Simulation summary

| Crystal | Symmetry | System | Method | Result | expt. |
|---|---|---|---|---|---|
| YZrSb | I4/mmm | - | r2SCAN+rVV10 | formation energy -0.96 eV/atom | - |
| tetragonal GeLaSi | I41md, #109 | - | r2SCAN meta-GGA | formation energy -0.70 eV/atom | - |
| ScMoCrGa | P42/mmc | - | r2SCAN+rVV10 | density 6.54 g/cm³; energy above competing phases 327 meV/atom; cohesive energy 4.27 eV/atom | - |
| KNbN2 | P41212 | - | r2SCAN meta-GGA | density 3.57 g/cm³; energy above competing phases -234 meV/atom; cohesive energy 5.22 eV/atom | - |
| tetragonal Au2Y | I4/mmm, #139 | - | r2SCAN meta-GGA | density 12.81 g/cm³; energy above competing phases -68 meV/atom; cohesive energy 4.57 eV/atom; states at Fermi level 0.35 per eV per atom | - |
| tetragonal Ga3Mg5 | I4/mcm, #140 | - | r2SCAN meta-GGA | width of the hyperbolic range of photon energy 0.00 eV; chroma C* 1; lightness L* 90; redness a* 1; yellowness b* 0.00; least plasma energy over polarisations 5.34 eV | - |
| elpasolite Cs2F6LaNa | - | - | DD-r2SCANH with spin-orbit coupling | excess of the least direct gap over the band gap by DD-r2SCANH 0.23 eV | - |
| cubic double perovskite AlO6Sr2Ta | - | - | DD-r2SCANH with spin-orbit coupling | excess of the least direct gap over the band gap by DD-r2SCANH 0.00 eV | - |
| tetragonal InMg2Y | P4/mmm, #123 | - | r2SCAN, harmonic | lowest optical phonon at Γ (negative if imaginary) by r2SCAN 102 cm⁻¹; highest phonon at Γ without the LO shift by r2SCAN 236 cm⁻¹; lowest phonon among the waves that double the cell (negative if imaginary) by r2SCAN 57 cm⁻¹; most imaginary phonon (negative, or 0 if there is none) by r2SCAN 0 cm⁻¹; top of the phonon spectrum by r2SCAN 258 cm⁻¹; mean phonon frequency by r2SCAN 149 cm⁻¹ | - |
| LiHfON | Pmmn | - | HSE06 hybrid DFT | theoretical band gap 3.07 eV | - |
| Co3B | Pnma | - | r2SCAN meta-GGA | largest atomic moment 1.52 μB; magnetisation 1.34 T; size of the spin polarisation at Fermi level 62 % | ordered moment = 1.116 μB (for Co, saturation magnetization), saturation moment per atom = 0.84 μB (printed per 3d atom) |
| cubic O3RbRe | Pm-3m, #221 | - | r2SCAN meta-GGA | resistivity at 300 K of a square wire 8 nm wide in r2SCAN 14.4 μΩ cm | - |
| orthorhombic O2Te | P212121, #19 | - | r2SCAN+rVV10 | density 5.84 g/cm³; energy above competing phases -60 meV/atom; cohesive energy 3.85 eV/atom | O2Te (P41212): cohesive energy = 241.8 kcal/mol; O2Te (tetragonal 422, P41212): density = 5990 kg/m³ |
| tetragonal Ca3Ge3Sr2 | I4cm, #108 | - | r2SCAN meta-GGA | spin polarisation of the current, negative for the minority spin 0.0 %; lowest plasma frequency of any direction 0.45 eV; highest plasma frequency of any direction 0.48 eV; resistivity times mean free path 521.9 10⁻¹⁶ Ω m²; resistivity times mean free path, along the best axis 496.3 10⁻¹⁶ Ω m²; resistivity times mean free path, along the worst axis 535.7 10⁻¹⁶ Ω m² | - |
| rhombohedral BeCl3Li3Te | R3m, #160 | wavelength: 1064 | at 1064 nm, r2SCAN carried to HSE06's gap by Miller's rule | largest phase-matched effective d at 1064 nm 0.42 pm/V; phase-matched d²/n³ at 1064 nm 0.028 pm²/V²; powder's d at 1064 nm 3.99 pm/V; largest d for like polarisations at 1064 nm 5.13 pm/V | - |
| orthorhombic PtSSi | Pca21, #29 | - | r2SCAN meta-GGA | volume 16.3 Å³/atom | - |